First-principles data

[r2SCAN] Cd3Hg2Se2Te3 [R3m]: E_f = -0.47 eV atom⁻¹
[HSE06] CdSiP2 [I-42d], +1.5% uniaxial strain along [100]: V/N = 21.3 Å3/atom
[PET-OMat-S (machine-learned potential)] V6Mo3Ti2Cr [Immm]: bulk modulus B = 176 GPa
[PET-MAD-S 1.6 (machine-learned potential)] Hf2ZrNbN4 [P-6m2]: lowest q = 0 optical phonon frequency ν_opt (minus sign if imaginary) = 91.23 1/cm
[PBEsol] TiMoCN [I-4m2]: bulk modulus B = 327 GPa
[MACE-MPA-0 (machine-learned potential)] KNaLiSb [R3m]: V/N = 32.9 Å3/atom
[r2SCAN] LaLuAg2Cu2Zn6 [Imm2], -1.6% biaxial strain in the (010) plane: maximum distance from Lu to its first-shell neighbors = 2.950 Å, ε⊥ (normal to the (010) plane) = 1.159 %
[r2SCAN] Au2CuAl [Cmmm], on the lattice of Pd2CuAl: mean nearest-neighbor separation = 2.622 Å, Au-site bond length averaged over the 12 nearest neighbours = 2.698 Å
[PBEsol] ZrSi3C4 [R3m] (remark: doubtful: the cell is unstable against strain in DFT): C11 = 321.4 GPa, C12 = 152.7 GPa, C13 = 79.25 GPa, C33 = 453.6 GPa, C44 = -337.4 GPa
[r2SCAN] Ba2CoAuN [P4/mmm]: E_f = -0.57 eV atom⁻¹
[r2SCAN+D3(BJ)-ATM] Sc2CuO4 [P4/ncc] (remark: not the ground state; doubtful: it includes the strain energy of another functional's geometry): E_f = -2.92 eV atom⁻¹
[PBEsol] MgY2HfO6 [R-3] (remark: without LO-TO splitting): highest phonon wavenumber at q = 0 (without LO–TO splitting) = 682 1/cm
[r2SCAN] In2P2S2Te5Se [P1], +0.5% uniaxial strain along [010]: ⟨ε⊥⟩ = -0.167 %
[PET-OMAD-S (machine-learned potential)] CuAgZnSiS4 [I-4] (remark: without LO-TO splitting): highest phonon wavenumber at q = 0 (without LO–TO splitting) = 488 1/cm
[r2SCAN] TaNi5 [Cmmm], -2.25% biaxial strain in the (001) plane, other dimensions held: lowest q = 0 optical phonon frequency ν_opt (minus sign if imaginary) = 159.5 1/cm
[HSE12s] SrLaAu2P2 [P-3m1]: electronic density of states near the Fermi level (within about 0.2 eV) = 0.314 states/eV per atom
[HSE06] PbGeTe4 [I422]: electronic density of states near the Fermi level (within about 0.2 eV) = 0.092 states/eV per atom
[PET-OMat-S+D3(BJ) (machine-learned potential)] GaPSe4 [P-42c] (remark: doubtful: it relaxed to a cell whose proportions differ from the given one's by over 8%): bulk modulus B = 20 GPa
[HSE06] fluorite-type CoSi2: V/N = 12.4 Å3/atom; vs expt.: volume = 12.87 Å³/atom (diffraction)
[r2SCAN+D3(BJ)] HfZrTiS6 [Cm], +1.2% uniaxial strain along [010] (remark: without LO-TO splitting): highest phonon wavenumber at q = 0 (without LO–TO splitting) = 353 1/cm
[MACE-MPA-0+D3(BJ) (machine-learned potential)] SrMg2TeO6 [R-3]: bulk modulus B = 132 GPa
[PBEsol] PtCoO2 [R-3m], +1.5% biaxial strain in the (10-10) plane: lowest q = 0 optical phonon frequency ν_opt (minus sign if imaginary) = 157.9 1/cm
[vdW-DF-cx] Ni3AuIn8 [Pm-3m] (remark: doubtful): AuIn2–NiIn2 mixing energy (Fm-3m endmembers as reference) = 9.111 meV/atom
[WC] MgZr2Au [P4mm], on the lattice of MgZr2Rh: electronic density of states near the Fermi level (within about 0.2 eV) = 0.575 states/eV per atom, mean magnitude of the group velocity on the Fermi surface = 4.068 10⁵ m/s
[PBEsol] B1 BaTe, +0.75% biaxial strain in the (001) plane: lowest q = 0 optical phonon frequency ν_opt (minus sign if imaginary) = 90.55 1/cm, isotropic average of the lattice thermal conductivity tensor at 300 K = 7.177 W/m·K, κ_lat ⊥ c at 300 K = 6.876 W/m·K, c-axis phonon thermal conductivity κph at T = 300 K = 7.780 W/m·K, orientation-averaged phonon thermal conductivity at 300 K for isotopically pure material = 7.368 W/m·K
[optB88-vdW] ZnSb2Te [R3m]: V/N = 32.2 Å3/atom
[N12] Ga4B2As3Sb3 [P3m1], +0.5% biaxial strain in the (0001) plane (remark: without LO-TO splitting): highest phonon wavenumber at q = 0 (without LO–TO splitting) = 631 1/cm
[PBEsol] KNaHgF6 [P312] (remark: doubtful: differences from other cells or methods may come from unequal k-meshes, smearings or other settings): VRH shear modulus G = 6.86 GPa, E_VRH = 18.51 GPa, C11 = 33.95 GPa, C12 = 24.21 GPa, C44 = 11.23 GPa
[evGW0@PBEsol] GaAl4As4Bi [I-4m2]: calculated bandgap energy = 1.22 eV
[PBEsol+D3(BJ)] CaO4Br2 [Ccce], on the lattice of SrO4Br2 (remark: doubtful: it relaxed to a cell whose proportions differ from the given one's by over 8%): lowest q = 0 optical phonon frequency ν_opt (minus sign if imaginary) = 71.39 1/cm
[PET-MAD-S 1.6 (machine-learned potential)] Rb2Ag2SeTe [P-6m2]: bulk modulus B = 28 GPa
[HSE06] Sr2Ag3AuAl6 [P-6m2]: bulk modulus B = 73 GPa